Melting point: theory against experiment

### Ti2Cu (I4/mmm)
| source | value | notes |
|---|---|---|
| expt. | 1288 K | thermal analysis |
| expt. | 1010 °C, or 1283 K | γ, MoSi2 type, congruent |
| expt. | 1005 °C, or 1278 K | MoSi2 type, incongruent, peritectic |
| expt. | 990 °C, or 1263 K | - |
| PET-MAD corrected by r2SCAN, by thermodynamic integration | 1387 K | calculated |
| PET-MAD, by thermodynamic integration, by a universal potential | 1341 K | calculated |

### CdSiP2 chalcopyrite
| source | value | notes |
|---|---|---|
| expt. | 1390 K | - |
| r2SCAN | 1378 K | calculated |

### chalcopyrite CdGeP2 (I-42d)
| source | value | notes |
|---|---|---|
| expt. | 1049 K | chalcopyrite |
| expt. | 1073 K | - |
| r2SCAN | 1056 K | calculated |
| PBEsol | 800.1 K | calculated |

### body-centered cubic W
| source | value | notes |
|---|---|---|
| expt. | 3410 °C, or 3683 K | fibre or wire |
| expt. | 3400 °C, or 3673 K | bcc |
| expt. | 3380 °C, or 3653 K | A2 |
| expt. | 3370 °C, or 3643 K | approximate |
| PBEsol | 3532 K | calculated |